First-principles data

PbSb2O6-type CaSb2O6; TASK; calculated VBM–CBM gap 4.56 eV; vs expt.: band gap 3.6 eV (layered structure)
MgAl2O4 (space group P3m1, trigonal); r²SCAN for the defects, against the other code's G0W0 band edges; p-type Fermi-level pinning energy relative to the G₀W₀ valence band maximum 3.57 eV; n-type dopability limit EC − EF (EC from one-shot GW) 2.76 eV
TiSnF6 (space group R-3, rhombohedral); r2SCAN; V/N 15.8 A^3/atom
Ba4Ce4O11(O2) (space group Pm); r2SCAN; self-trapping energy EST of a hole 0.68 eV; depth of the in-gap state of the self-trapped hole 1.60 eV
Sr8Bi3SbTe2 (space group C2, monoclinic), neutral Te-site vacancy; r²SCAN+rVV10; total magnetic moment difference (cell with one vacancy minus perfect cell) 0.00 μ_B
Hf26N35 (space group C2/m, monoclinic), H in an interstitial position; r2SCAN; interstitial hydrogen binding energy -0.20 eV; relaxation volume of one H interstitial -0.6 Å3; change in total magnetization of the cell upon insertion of one H atom 0.00 μ_B
RhIr2 (space group P-3m1, trigonal); r2SCAN; K0 347 GPa
Pd4S (space group P-42_1c, tetragonal), (102)-oriented surface; r2SCAN; surface formation energy 1.21 J m⁻²
Ni3GaSi5 (space group Imm2, orthorhombic); r2SCAN; V/N 13.2 A^3/atom
Li3Ga2N3 (space group P3m1, trigonal); r2SCAN; mass density 4.36 g/cm3; energy above the convex hull of competing phases 63 meV/atom; E_coh per atom 3.70 eV atom⁻¹
BaIr2P2 (space group C2/c, monoclinic); r2SCAN; V/N 20.0 A^3/atom; vs expt.: BaIr2P2 (I4/mmm): volume 19.58 Å³/atom (diffraction)
LuPt5Si (space group P4/mmm), (001) surface; r2SCAN; WF 5.14 eV
Ba12MoSn2SbP12 (space group P1); r²SCAN+rVV10; V/N 30.9 A^3/atom
HgIn2SnP4 (space group I-42m, tetragonal); r²SCAN+rVV10; Wulff-averaged surface energy 0.81 J m⁻²; relative area of the most exposed facet family in the Wulff construction 22 %; ECS flatness 1.09; crystal elongation from the Wulff construction 1; Wulff crystal sphericity 0.96; formation energy at a particle size of 5 nm -0.015 eV atom⁻¹
WSeS (space group P321, trigonal); optB86b-vdW; formation enthalpy -0.70 eV atom⁻¹
ZrPt8Be4 (space group I4/mmm, tetragonal), (110)-oriented surface; r2SCAN; WF 4.84 eV